{"compound": "GeVCSn", "space_group": "Pmm2", "method": "LAK", "DOS within ~0.2 eV of EF [states/eV per atom]": 0.549, "average band velocity magnitude at EF [10⁵ m/s]": 4.145}
{"compound": "YRu3Si2", "space_group": "P6/mmm", "method": "DFT (PBE)", "remark": "doubtful: the k-mesh, or the interpolation on it, may be too coarse", "DOS within ~0.2 eV of EF [states/eV per atom]": 0.926}
{"compound": "TiWN2", "space_group": "P-6m2", "system": "+1% (0001) biaxial strain", "method": "PBEsol+SOC", "remark": "doubtful: the average over energy may be far from the value at the Fermi level itself, and can even change the other way", "DOS within ~0.2 eV of EF [states/eV per atom]": 0.492}
{"compound": "SnGeC3", "space_group": "Cm", "method": "DFT (PBEsol)", "DOS within ~0.2 eV of EF [states/eV per atom]": 0.060}
{"compound": "Cd2Mn2SeTe3", "space_group": "P3m1", "method": "DFT (r2SCAN)", "DOS within ~0.2 eV of EF [states/eV per atom]": 0.056, "spin polarization near the Fermi level [%]": 92.28, "largest local spin magnetic moment μ_spin [μ_B]": 4.336}
{"compound": "ZrPtSi2", "space_group": "Pmn21", "system": "+2.4% (001) biaxial strain", "method": "DFT (r2SCAN)", "DOS within ~0.2 eV of EF [states/eV per atom]": 0.276}
{"compound": "Fe2PtNi5", "space_group": "Cmmm", "method": "DFT (PBE)", "DOS within ~0.2 eV of EF [states/eV per atom]": 0.763, "spin polarization near the Fermi level [%]": -58.55, "largest local spin magnetic moment μ_spin [μ_B]": 2.925}
{"compound": "TaNbP2", "space_group": "Pmm2", "system": "ε_[010] = +1%, uniaxial", "method": "DFT (PBEsol)", "remark": "doubtful", "DOS within ~0.2 eV of EF [states/eV per atom]": 0.099}
{"compound": "CoPtGeSi", "space_group": "Pmn21", "method": "DFT (LDA)", "DOS within ~0.2 eV of EF [states/eV per atom]": 0.205}
{"compound": "full-Heusler MnPd2Sb", "system": "ε_[001] = +1.6%, uniaxial", "method": "LDA (VWN)", "DOS within ~0.2 eV of EF [states/eV per atom]": 0.452, "average band velocity magnitude at EF [10⁵ m/s]": 5.187, "spin polarization near the Fermi level [%]": -16.57, "largest local spin magnetic moment μ_spin [μ_B]": 3.884, "measured": "unstrained MnPd2Sb (Fm-3m): ordered moment = 4.4 μB (for Mn, magnetic and neutron diffraction study)"}
{"compound": "Ag2Br3", "space_group": "R-3c", "method": "DFT (r2SCAN)", "DOS within ~0.2 eV of EF [states/eV per atom]": 1.103}
{"compound": "SrCaRu2O6", "space_group": "I-42m", "system": "external pressure of 12 GPa", "method": "DFT (PBEsol)", "DOS within ~0.2 eV of EF [states/eV per atom]": 0.661, "spin polarization near the Fermi level [%]": -13.53, "largest local spin magnetic moment μ_spin [μ_B]": 0.849}
{"compound": "B1 ZrN", "system": "external pressure of 10 GPa", "method": "optB88-vdW", "DOS within ~0.2 eV of EF [states/eV per atom]": 0.326, "average band velocity magnitude at EF [10⁵ m/s]": 10.38}
{"compound": "SnGeO2S2", "space_group": "Cmmm", "method": "revPBE+D3(BJ)", "remark": "doubtful", "DOS within ~0.2 eV of EF [states/eV per atom]": 0.155}
{"compound": "NbSnS4", "system": "sheet, -0.75% uniaxial strain in its plane, at right angles to a shortest lattice vector", "method": "DFT (PBE)", "DOS within ~0.2 eV of EF [states/eV per atom]": 0.459}
{"compound": "La2Mn2I", "space_group": "P-6m2", "method": "LAK", "DOS within ~0.2 eV of EF [states/eV per atom]": 0.506}